DFT results

[HSE06 hybrid DFT] Ra2ZrSnO6 [Fm-3m], -1% biaxial strain in the (001) plane: calculated lowest direct bandgap = 5.673 eV
[HSE06 hybrid DFT] Ca2AlBiO6 [No. 87]: calculated lowest direct bandgap = 3.054 eV
[evGW@r2SCAN] ScAlN2 [P3m1], -0.75% uniaxial strain along [11-20]: calculated lowest direct bandgap = 5.130 eV
[DFT (PBEsol)] Rb2BiSbO4 [No. 5], +3% uniaxial strain along [100]: calculated lowest direct bandgap = 1.952 eV
[TM] SeTe2 [No. 1], -1% biaxial strain in the (001) plane: calculated lowest direct bandgap = 0.727 eV
[HSE06 hybrid DFT] Ag2BiGaSe4 [No. 82]: calculated lowest direct bandgap = 2.227 eV
[HSE06 hybrid DFT] SnGeSi4 [No. 156], -1.6% uniaxial strain along [0001] (remark: doubtful): calculated lowest direct bandgap = 0.420 eV
[HSE06 hybrid DFT] SnB2TiSe6 [No. 148]: calculated lowest direct bandgap = 1.087 eV
[rev-vdW-DF2] tungstenite (WS2) [No. 194], +2.4% shear strain between [0001] and [11-20]: calculated lowest direct bandgap = 1.793 eV; vs observed: unstrained WS2 (P63/mmc): smallest direct gap 2.0 eV (300 K, A exciton transition energy, exciton binding not added)
[PBE0] CdHgSeTe [No. 160]: calculated lowest direct bandgap = 0.949 eV
[HSE06 hybrid DFT] orthorhombic MgSiN2 [Pna21], +2.4% uniaxial strain along [100]: calculated lowest direct bandgap = 5.852 eV; vs observed: MgSiN2 (Pna21): smallest direct gap 6.35 eV (film, optical transmittance)
[HSE06 hybrid DFT] Mg2Cd2SSe3 [No. 156], -1% biaxial strain in the (11-20) plane: calculated lowest direct bandgap = 2.290 eV
[MVS] BaCaMgTe3 [No. 63]: calculated lowest direct bandgap = 2.300 eV
[HSE06 hybrid DFT] HfZr2SiC4 [No. 156]: calculated lowest direct bandgap = 1.716 eV
[DFT-LDA] Ag3LuBr6 [No. 146]: calculated lowest direct bandgap = 1.669 eV
[HSE06 hybrid DFT] Ti2Ge5C7 [No. 160], -2.4% biaxial strain in the (0001) plane: calculated lowest direct bandgap = 2.101 eV
[HSE12] CdHg5Te6 [No. 156], +0.8% uniaxial strain along [0001]: calculated lowest direct bandgap = 0.303 eV
[r2SCAN meta-GGA] ordered In0.25Al0.75Sb [No. 156]: calculated lowest direct bandgap = 0.963 eV
[DFT-LDA] PbPtWO6 [No. 149]: calculated lowest direct bandgap = 1.871 eV
[BEEF-vdW] Sc5Y3N8 [R-3m] (remark: doubtful: the gap is so narrow that the bands may be crossed or inverted): calculated lowest direct bandgap = 0.792 eV
[HSE06 hybrid DFT] ZrSi2O6 [No. 162], on the lattice of ZrGe2O6: calculated lowest direct bandgap = 5.063 eV
[HSE06+D3] ordered BBr0.5I2.5 [No. 6], at 8 GPa: calculated lowest direct bandgap = 2.588 eV
[HSE12] NaAlSnTeSe3 [No. 1]: calculated lowest direct bandgap = 3.136 eV
[HSE06 hybrid DFT] K2TaNbO6 [No. 44]: calculated lowest direct bandgap = 3.563 eV